Computed values

[r²SCAN] stannite copper manganese tin selenide [I-42m, no. 121]: net spin moment = 0.62 Bohr magnetons per atom
[rVV10] SmYO2Br2 [Imma], +1% biaxial strain in the (001) plane, other dimensions held: net spin moment = 0.83 Bohr magnetons per atom
[PBEsol+SOC] CdCoOS [P4/nmm, no. 129]: net spin moment = 0.22 Bohr magnetons per atom
[LDA] ZrTaFe2 [P4/mmm, no. 123]: net spin moment = 0.24 Bohr magnetons per atom
[BLYP] LiRhF6 [R-3, no. 148]: net spin moment = 0.25 Bohr magnetons per atom
[HSE06] VPd2Pt [P4/mmm, no. 123]: net spin moment = 0.35 Bohr magnetons per atom
[PBEsol] InFeF6 [P-1], -1.5% uniaxial strain along [11-20], other dimensions held: net spin moment = 0.00 Bohr magnetons per atom
[PBEsol] Mn2CoIn [F-43m, no. 216] (remark: not the ground state): net spin moment = 1.91 Bohr magnetons per atom [lab value: saturation moment per atom = 0.475 μB (polycrystal, 5 K, SQUID)]
[vdW-DF-C09] Sr2LaFeRu2O9 [P-3m1]: net spin moment = 0.60 Bohr magnetons per atom
[HSE06] KCoO2 [P4/nmm, no. 129], +1% biaxial strain in the (001) plane (remark: not the ground state): net spin moment = 1.00 Bohr magnetons per atom
[PBEsol] MgFe2O3 [C2/m, no. 12] (remark: not the ground state): net spin moment = 0.00 Bohr magnetons per atom
[PBEsol+SOC] Co3Al [Fm-3m, no. 225]: net spin moment = 1.01 Bohr magnetons per atom